Calculations on ordered Cd0.5Zn0.5HfO3 (R3) with DFT (PBEsol) yield a calculated band gap of 3.3 eV. Calculations on Nb2CrN3 (P-6m2) with WC yield a calculated band gap of 0.0 eV. As measured, MgGeO3 (Pbca) has an optical gap of 5.68 eV (polycrystal, 295 K, diffuse reflectance). Calculations on magnesium metagermanate (MgGeO3) (C2/c) with optB88-vdW yield a calculated band gap of 2.6 eV. Calculations on ordered Sn0.5Si0.5O2 (Cmmm) (under biaxial strain of +2.4% in the (001) plane, other dimensions fixed) with HSE06 hybrid DFT yield a calculated band gap of 3.2 eV. Calculations on ordered InP0.25As0.25Sb0.5 (R3m) (shear strain of +3% between the [1-100] and [0001] directions) with DFT-LDA yield a calculated band gap of 0.0 eV. Calculations on Ga3Al2N2As3 (R3m) (under uniaxial strain of -2.25% in the [0001] direction) with PBE+D3(BJ) yield a calculated band gap of 0.0 eV. With RPBE, we obtain for SrMgCuAs2 (P3m1) a calculated band gap of 0.0 eV. Calculations on Ba2TiSnO6 (Fm-3m) with r²SCANh yield a calculated band gap of 4.3 eV. With r²SCAN+D4, we obtain for AlBN2 (P3m1) a calculated band gap of 0.0 eV. As measured, unstrained Nb2O5 (phase not stated) has a band gap of 3.49 eV (approximate). Calculations on Nb2O5 (Cmmm) (+2.4% uniaxial strain along [100], other dimensions held) with revPBE yield a calculated band gap of 1.4 eV. With r2SCAN meta-GGA, we obtain for Ti2IrNiSi2 (P21/m) (under uniaxial strain of +0.75% in the [001] direction) a calculated band gap of 0.0 eV. Calculations on rhombohedral potassium niobate (R3m) (ε = -2.4% along [11-20], all other strain components zero) with HSE06@PBE yield a calculated band gap of 4.0 eV. With HSE06 hybrid DFT, we obtain for Ge2ZrTiO6 (Pmm2) a calculated band gap of 2.7 eV. With HSE06@PBE, we obtain for Zr3Si3N8 (R-3m) (cell parameters taken from Zr3Ge3N8) a calculated band gap of 2.4 eV. Calculations on Ni3CuIn2 (P-6m2) (at 12 GPa) with DFT (PBEsol) yield a calculated band gap of 0.0 eV. Calculations on Cs2Sc2SO3 (R-3m) with DFT (PBE) yield a calculated band gap of 3.0 eV. Experiment gives unstrained MgTe (β, wurtzite, P63mc) a band gap of 3.49 eV (direct). With DFT-LDA, we obtain for wurtzite magnesium telluride (biaxial ε∥ = -1.2%, (0001) plane) a calculated band gap of 2.3 eV. Calculations on ordered Sc0.2Ga0.4Al0.4N (P1) with HSE06 hybrid DFT yield a calculated band gap of 3.2 eV. Calculations on YSc3O6 (R3) (+2.4% uniaxial strain along [0001], other dimensions held) with PW91 yield a calculated band gap of 4.3 eV. With MS2, we obtain for scandium aluminate (ScAlO3) (R3c) (under uniaxial strain of -1.2% in the [0001] direction) a calculated band gap of 5.2 eV. Calculations on ordered Hf0.5Zr0.5O2 (P-4m2) (biaxial ε∥ = +3%, (100) plane) with WC yield a calculated band gap of 4.1 eV. With PBE0@PBE, we obtain for ordered SrHf0.5Zr0.5O3 (Pmm2) (at 6 GPa) a calculated band gap of 6.2 eV. With DFT-LDA, we obtain for ordered Zr0.25Ti0.75N (Pm-3m) a calculated band gap of 0.0 eV. With HSE06@PBE, we obtain for zirconium germanate (ZrGeO4) (P-4m2) (at 6 GPa) a calculated band gap of 2.7 eV. Calculations on As4S3Te3 (C2/m) with r²SCAN+D3(BJ) yield a calculated band gap of 0.0 eV. Calculations on LuAlO3 (R3m) (-2% biaxial strain in the (0001) plane) with PBE0@PBE yield a calculated band gap of 6.4 eV. With HSE06@PBE, we obtain for an ultrathin sheet of BiSbTe3 a calculated band gap of 1.2 eV. With RPBE, we obtain for SrAl2ZrO6 (Imm2) (biaxial ε∥ = +1.6%, (001) plane) a calculated band gap of 3.5 eV. With PBE0@PBE, we obtain for ordered InAl0.5Ga0.5O3 (Cm) (biaxial ε∥ = +0.75%, (001) plane) a calculated band gap of 4.4 eV. Calculations on TaSiC2 (P63mc) (biaxial ε∥ = +3.6%, (0001) plane) with DFT (PBEsol) yield a calculated band gap of 0.0 eV. Calculations on scheelite-type AgTcO4 (I41/a) (+3% uniaxial strain along [001], other dimensions held) with DFT (PBEsol) yield a calculated band gap of 1.5 eV. Experiment gives LiInO2 (I41/amd) an optical gap of 4.0 eV (from a Tauc plot, at an unstated temperature, by diffuse reflectance, on a powder). Calculations on tetragonal lithium indium oxide with AM05 yield a calculated band gap of 1.9 eV.